First-principles data

When Al2GaScIn2N6 (space group Cm, #8) is calculated with LAK, the direction-averaged hole mass m_h (harmonic mean) is 0.768 m_e.
We ran HSE06@PBE on the tetragonal zirconium(IV) oxide (100) surface (t_film = 9.0 Å) and found that its calculated minimum direct energy gap is 4.968 eV. Experiment gives ZrO2 (tetragonal, P42/nmc) a smallest direct gap of 5.87 eV (film, nanostructure, 5 nm layers in Al2O3 nanolaminate, Al2O3 absorption subtracted, optical transmission and reflection).
When the anti-CdI2-type dititanium monoxide (10-10) surface (space group P-3m1, #164) (t_film = 7.7 Å) is calculated with PBEsol, the electronic density of states near the Fermi level (within about 0.2 eV) is 1.409 states/eV per atom.
When GaAl2As3 (space group Cc, #9) is calculated with LAK, the calculated widest band gap in the vicinity of the Fermi level is 2.135 eV and the calculated E_gap (HOMO-LUMO) is 2.135 eV.
When a freestanding sheet of VNbTa2TeSe7 is calculated with PBEsol, the electronic density of states near the Fermi level (within about 0.4 eV) is 0.539 states/eV per atom, the spin polarization around the Fermi energy is 7.82 %, the largest on-site spin moment is 1.155 μB and the mixing energy relative to isostructural Ta2Nb2TeSe7 and Ta2V2TeSe7 sheets is 3.649 meV/atom.
When the GaInSc2N4 (110) surface (space group P4/mmm, #123) (t_film = 9.0 Å) is calculated with PBEsol, the surface formation energy is 1.00 J m⁻².
When the hafnium titanate (010) surface (space group P21212, #18) (t_film = 5.1 Å) is calculated with vdW-DF-cx, the EA is 3.61 eV.
We ran r²SCAN on Cs2PbCdBr6 (space group P4/mmm) and found that its atomic volume is 38.1 Å³/atom.
When the AlAuLi2As2 (11-20) surface (space group R3m, #160) (t_film = 6.4 Å) is calculated with PBEsol, the average nearest-neighbor distance is 2.496 angstrom, the film thickness (nucleus to nucleus) is 5.048 angstrom and the shortest interatomic contact is 2.385 angstrom.
When a freestanding sheet of PAsO4 (space group Pnma, #62) (1 layer thick) is calculated with HSE06@PBE, the EA is 3.69 eV.
When the point defect Ca_Sr in α-strontium (1 of 27 replaced) is calculated with PBEsol, the calculated E_gap (HOMO-LUMO) is 0.000 eV.
When the point defect P_Si (site 1 of 5) in SnSi5C6 (space group P3m1, #156) (1 of 15 replaced) is calculated with PBEsol (remark: doubtful: it includes the strain energy of another functional's geometry), the substitution energy is 1.68 eV.
When Ni2Fe5 (space group C2/m, #12) is calculated with PBEsol, the shortest interatomic contact is 2.414 angstrom.
We ran PBEsol on the point defect N_C in Hf2CH (space group R-3m, #166) (1 of 7 replaced) and found that its a-axis length is 3.253 angstrom, its c lattice constant is 15.49 angstrom, its ⟨d_NN⟩ (dopant site, 6-fold coordination) is 2.220 angstrom and its ΔV/V (per-atom volumes) is -0.794 %.
When the (100) surface of monoclinic AlGaO3 (space group C2/m) (5.2 Å film) is calculated with HSE06@PBE, the calculated minimum direct energy gap is 4.030 eV. As measured, AlGaO3 (alloy, R-3c) has a band gap of 6.45 eV (film, XPS energy-loss onset).
When the Sn2Si3C2Ge3 (11-20) surface (space group R3m, #160) (t_film = 7.5 Å) is calculated with LDA (remark: doubtful: it includes the strain energy of another functional's geometry), the surface formation energy is 0.73 J m⁻².